| Formula | Space group | System | Functional | Remark | V/N [Å³ per atom] | expt. |
|---|---|---|---|---|---|---|
| Cd4RhCu | I422 | - | PBEsol | - | 18.3 | - |
| iron monoaluminide (FeAl) | Cmcm | - | PBEsol | - | 12.4 | FeAl (Pm-3m): volume = 12.32 Å³/atom (diffraction) |
| SiSn | Imm2 | at 4 GPa | PET-OMat-S (machine-learned potential) | - | 27.4 | - |
| GeIBr | C2/m | - | r2SCAN+rVV10 | - | 32.8 | - |
| CaSnS2 | P4/mmm | - | SevenNet-l3i5 (machine-learned potential) | - | 24.1 | - |
| Na2ThAs2 | P-3m1 | +1.2% biaxial strain in the (11-20) plane | r2SCAN+SOC | - | 26.8 | - |
| In2AlGaP2Sb2 | Cm | -2.4% biaxial strain in the (010) plane | PET-MAD-S 1.6 (machine-learned potential) | - | 26.3 | - |
| Sc2AsO2 | I4/mmm | - | SevenNet-l3i5 (machine-learned potential) | - | 14.8 | - |
| ZrAl | Pnma | - | PBEsol | - | 19.0 | - |
| GdMnFeSi2 | I-4m2 | - | PBEsol | - | 15.0 | - |
| Hf2NSe | R3m | - | PBEsol | - | 15.0 | - |
| RhZn2Ga | P6_3/mmc | - | SOGGA | - | 14.8 | - |
| Ga2GeSe | I-42d | - | r2SCAN | - | 23.8 | - |
| Sn3Se4Te2 | P-3m1 | - | optB88-vdW | - | 28.7 | - |
| Nb4TaMo | P-3m1 | - | PBEsol | - | 17.1 | - |
| Pb3SnSeTe3 | P4/mmm | - | OFR2 | - | 31.7 | - |
| CaO2 | Immm | - | PBEsol | - | 12.6 | - |
| ordered Si0.5Ge0.5 | C2/c | - | HSE06 | - | 21.4 | - |
| Zn2Sn2As3Sb | C2 | -2.4% biaxial strain in the (001) plane | r2SCAN | - | 26.0 | - |
| HfTaB4 | P6/mmm | - | PBEsol | - | 9.3 | - |
| Mg2H2O3 | P-3m1 | -2% uniaxial strain along [11-20] | r2SCAN+D3(BJ)-ATM | - | 8.3 | - |
| ScGaN2 | R3m | - | TM | doubtful: the cell isn't fully relaxed | 13.0 | - |
| alpha-TeO2 | P41212 | -2% biaxial strain in the (110) plane | SevenNet-l3i5 (machine-learned potential) | - | 15.1 | unstrained TeO2 (P41212): volume = 14.66 Å³/atom (diffraction) |
| CuGa3As2Se2 | P-4m2 | - | r2SCAN | - | 22.3 | - |